Simulation summary

Q: What does DFT-r2SCAN give for Cr3Si (trichromium silicide) (Pm-3n, No. 223)?
A: The volume is 11.2 Å³ per atom.
Experimentally, it has a volume of 11.81 Å³/atom (diffraction).

Q: What does r2SCAN+SOC give for V5Ru (Cmmm, No. 65) (remark: doubtful: it includes the strain energy of another functional's geometry)?
A: The energy of formation is -0.26 eV per atom.

Q: What does DFT-HSE06 give for Cr3Mo3Ge2 (R32, No. 155) (1:1 superlattice)?
A: The density of states within about 0.4 eV of the Fermi level is 0.464 states/eV per atom.

Task: estimate the DFT (LDA) result for HfGaSn2 (I4/mmm, No. 139).
Answer: density of states within about 0.4 eV of the Fermi level 0.585 states/eV per atom

Task: estimate the MACE-MPA-0+D3(BJ) (machine-learned potential) result for K2CeI5Br (Cm, No. 8).
Answer: highest zone-centre vibration of the computed cell 184.7 cm⁻¹

Q: What does revTPSS give for SrMgCu2 (P4/mmm, No. 123)?
A: The density of states within about 0.4 eV of the Fermi level is 0.448 states/eV per atom.

Q: What does DFT (LDA) give for Sc3SiS2 (Immm, No. 71) (remark: doubtful: it includes the strain energy of another functional's geometry)?
A: The energy of formation is -1.68 eV per atom.

Q: What does DFT-r2SCAN give for RuWO4 (Cmmm) (1 + 1 superlattice)?
A: The bulk modulus is 267 GPa.

Q: What does PET-OMat-S (machine-learned potential) give for SmInTeSe (R3m) (1 + 1 superlattice)?
A: The energy of formation is -1.15 eV per atom.

Q: What does sX-LDA give for a two-dimensional crystal of Te2As2S?
A: The electron affinity is 4.19 eV.

Q: What does PET-OMat-S (machine-learned potential) give for LiYbAg2Sb2 (P-3m1)?
A: The bulk modulus is 62 GPa.

Task: estimate the SOGGA result for CoSi (cobalt monosilicide) (Pnma, No. 62).
Answer: energy of formation -0.68 eV per atom
When CoSi (P213) is measured, the formation enthalpy is -100 kJ/mol (298 K).

Task: estimate the HSEsol result for marcasite-type ruthenium dinitride.
Answer: volume 8.6 Å³ per atom

Q: What does DFT-r2SCAN give for Al2AsP (P-6m2) (3 + 3 superlattice)?
A: The density of states within about 0.4 eV of the Fermi level is 0.157 states/eV per atom, the shear modulus (Hill average) is 44.29 GPa, the Young's modulus (Hill average) is 116.2 GPa, the Poisson's ratio (Hill average) is 0.311, the longitudinal speed of sound in a polycrystal is 6.436 km/s and the transverse speed of sound in a polycrystal is 3.369 km/s.

Q: What does OFR2 give for MnCu (Pmma, No. 51) (2:2 superlattice)?
A: The density of states within about 0.4 eV of the Fermi level is 0.948 states/eV per atom.

Task: estimate the DFT-HSE06 result for Li2LaBiSe4 (P2/m, No. 10).
Answer: computed band gap 2.01 eV

Q: What does DFT-r2SCAN give for Zr8Cu2AsP (P4/m, No. 83) (2:2 superlattice)?
A: The volume is 19.2 Å³ per atom.

Q: What does DFT-r2SCAN give for InGaNAs (P3m1, No. 156)?
A: The density of states within about 0.4 eV of the Fermi level is 0.079 states/eV per atom.

Q: What does HISS give for a two-dimensional crystal of NiO2 (nickel(IV) oxide) (2L, θ = 0°, O aligned over a deeper O atom)?
A: The computed band gap is 3.57 eV.

Task: estimate the DFT (LDA) result for CoSiGe (P4/mbm, No. 127) (1:1 superlattice).
Answer: density of states within about 0.4 eV of the Fermi level 0.404 states/eV per atom

Q: What does DFT (LDA) give for Sr2Fe2As2N (C2/m, No. 12)?
A: The volume is 17.1 Å³ per atom.

Q: What does evGW0@r2SCAN give for post-perovskite MgGeO3 (Cmcm)?
A: The computed band gap is 5.53 eV.
Experiment gives MgGeO3 (Pbca) an optical gap of 5.68 eV (polycrystal, 295 K, diffuse reflectance).

Q: What does DFT-HSE06 give for AmI3 (americium(III) iodide) (P6_3/m, No. 176) (remark: doubtful)?
A: The computed band gap is 0.62 eV.

Task: estimate the DFT-PBEsol result for NaAlTe2 (P-3m1, No. 164).
Answer: volume 26.5 Å³ per atom

Q: What does HSEsol give for Ti2CrCo (P4/mmm, No. 123)?
A: The density of states within about 0.4 eV of the Fermi level is 0.624 states/eV per atom.

Q: What does DFT-HSE06 give for AgAlGaS3Br (Pm, No. 6) (2:2 superlattice)?
A: The energy of formation is -0.88 eV per atom.

Task: estimate the PET-OMat-S (machine-learned potential) result for Ir2SnGe (P-3m1) (2 + 2 superlattice).
Answer: energy of formation -0.21 eV per atom

Task: estimate the PET-MAD-S 1.6 (machine-learned potential) result for Ta3Te (Pm-3n, No. 223).
Answer: shear modulus (Hill average) 89.68 GPa, Young's modulus (Hill average) 230.3 GPa, elastic constant C11 344.5 GPa, elastic constant C12 94.17 GPa, elastic constant C44 71.56 GPa and highest zone-centre vibration of the computed cell 221.8 cm⁻¹

Task: estimate the DD-r2SCANH result for NbSeSH (R3m, No. 160) (2:2 superlattice).
Answer: computed band gap 2.14 eV

Q: What does mBEEF give for Lu3PbC (Pm-3m, No. 221)?
A: The density of states within about 0.4 eV of the Fermi level is 0.408 states/eV per atom.

Task: estimate the vdW-DF result for NbMoN2 (P63/mmc).
Answer: volume 10.9 Å³ per atom

Q: What does SOGGA give for tetragonal germanium monophosphide?
A: The volume is 17.1 Å³ per atom.
Measurements on GeP (C2/m) find a volume of 20.75 Å³/atom (90 K, diffraction).